Calculated properties

## KBO2 (space group R-3c), neutral point defect V(O) (4-fold site), 48 atoms per supercell
HSE06 results
calculated largest energy gap near the Fermi level: 4.704 eV
calculated energy separation between the highest filled and lowest empty states: 4.704 eV

## Cs5F4Cl (space group C2/m), neutral point defect V(F) (site 1 of 2), 30 atoms per supercell
r²SCAN0 results
calculated largest energy gap near the Fermi level: 5.406 eV
calculated energy separation between the highest filled and lowest empty states: 1.602 eV
net spin magnetic moment per cell: 1 Bohr magnetons
largest local spin magnetic moment μ_spin: 0.020 Bohr magnetons

## Bi2Pb2S3Po2 (space group P-3m1)
DSH results
calculated largest energy gap near the Fermi level: 0.467 eV
calculated energy separation between the highest filled and lowest empty states: 0.467 eV

## ordered GeS1.5Se0.5 (space group Cm)
r²SCAN+D3(BJ) results
calculated largest energy gap near the Fermi level: 1.914 eV
calculated energy separation between the highest filled and lowest empty states: 1.914 eV

## Ga2SSe2 (space group Imm2), neutral point defect V(Se), 45 atoms per supercell
DSH results
calculated largest energy gap near the Fermi level: 2.902 eV
calculated energy separation between the highest filled and lowest empty states: 2.902 eV

## MnRbI3 (space group P-1)
HSE06 results
calculated largest energy gap near the Fermi level: 4.260 eV
calculated energy separation between the highest filled and lowest empty states: 4.260 eV
largest local spin magnetic moment μ_spin: 4.493 Bohr magnetons

## ordered Mg0.5Hg0.5Se (space group I-42d), point defect Ga(Mg), substituted fraction x = 1/10
PBEsol results
calculated largest energy gap near the Fermi level: 0.576 eV
calculated energy separation between the highest filled and lowest empty states: 0.000 eV

## PbBrI (space group R-3m), Cl substituting for I, 1 in 8
HSE06 results
calculated largest energy gap near the Fermi level: 2.982 eV
calculated energy separation between the highest filled and lowest empty states: 2.982 eV

## dreyerite (VBiO4), point defect Li(V), 12.5% Li doping
PBEsol results
calculated largest energy gap near the Fermi level: 1.300 eV
calculated energy separation between the highest filled and lowest empty states: 0.102 eV

## ordered SrS0.25Se0.75 (space group P2/c), point defect Te(Se) (site 3 of 3), substituted fraction x = 1/12
GW (G₀W₀@r²SCAN) results
calculated largest energy gap near the Fermi level: 3.456 eV
calculated energy separation between the highest filled and lowest empty states: 3.456 eV

## Ta2TiMgO8 (space group C2), neutral point defect V(O) (next to 2 Ta and 1 Ti), 48 atoms per supercell
mTASK results
calculated largest energy gap near the Fermi level: 2.611 eV
calculated energy separation between the highest filled and lowest empty states: 1.263 eV

## perovskite URbO3, point defect Cs(Rb), substituted fraction x = 1/8
HSE06 results
remark: doubtful
calculated largest energy gap near the Fermi level: 3.400 eV

## W2Ba3O9 (space group R-3c)
PBEsol results
calculated largest energy gap near the Fermi level: 3.503 eV
calculated energy separation between the highest filled and lowest empty states: 3.503 eV

## Pb7S5Se2 (space group P-1), neutral point defect V(Pb) (site 2 of 4), 28 atoms per supercell
HSE06 results
calculated largest energy gap near the Fermi level: 1.086 eV
calculated energy separation between the highest filled and lowest empty states: 0.000 eV

## Zr2Br5Cl (space group Amm2), neutral Cl vacancy, 32-atom cell
HSE06+D3(BJ) results
remark: doubtful
calculated largest energy gap near the Fermi level: 0.228 eV

## CuLaBaTe3 (space group Pnma), point defect Se(Te) (site 2 of 3), 8.33% Se doping
optB88-vdW results
calculated largest energy gap near the Fermi level: 0.816 eV
calculated energy separation between the highest filled and lowest empty states: 0.816 eV

## chalcopyrite AlAgTe2, point defect Sn(Ag), substituted fraction x = 1/8
TM results
calculated largest energy gap near the Fermi level: 0.624 eV
calculated energy separation between the highest filled and lowest empty states: 0.000 eV
measured: undoped AlAgTe2 (I-42d): band gap 2.35 eV

## Mg2Cd2ZnS5 (space group Cm), Cu substituting for Zn, 1 in 5
r2SCAN results
calculated largest energy gap near the Fermi level: 1.919 eV
calculated energy separation between the highest filled and lowest empty states: 0.368 eV

## Cd5ZnS6 (space group Pm), neutral S vacancy (site 4 of 6), 24-atom cell
r2SCAN results
calculated largest energy gap near the Fermi level: 1.539 eV
calculated energy separation between the highest filled and lowest empty states: 1.539 eV

## V2Mg3O8 (space group Cmce)
HSE06 results
calculated largest energy gap near the Fermi level: 4.962 eV
calculated energy separation between the highest filled and lowest empty states: 4.962 eV
measured: optical gap 3.85 eV (fundamental absorption boundary, optical absorption)

## Al5InP2As4 (space group P1), point defect Ge(As) (site 1 of 4), substituted fraction x = 1/8
HSE06 results
calculated largest energy gap near the Fermi level: 1.530 eV
calculated energy separation between the highest filled and lowest empty states: 0.000 eV

## NiVO4 (space group Imma)
HSE06 results
calculated largest energy gap near the Fermi level: 2.043 eV
calculated energy separation between the highest filled and lowest empty states: 2.043 eV
largest local spin magnetic moment μ_spin: 0.940 Bohr magnetons

## wurtz-stannite Cu2MgSiS4, point defect Pt(Mg), substituted fraction x = 1/4
r2SCAN results
calculated largest energy gap near the Fermi level: 1.725 eV
calculated energy separation between the highest filled and lowest empty states: 0.000 eV
measured: undoped Cu2MgSiS4 (orthorhombic, Pmn21): band gap 3.2 eV

## Cd6SeTe5 (space group P1), neutral point defect O(i), 24 atoms per supercell
mBEEF results
calculated largest energy gap near the Fermi level: 1.139 eV
calculated energy separation between the highest filled and lowest empty states: 1.139 eV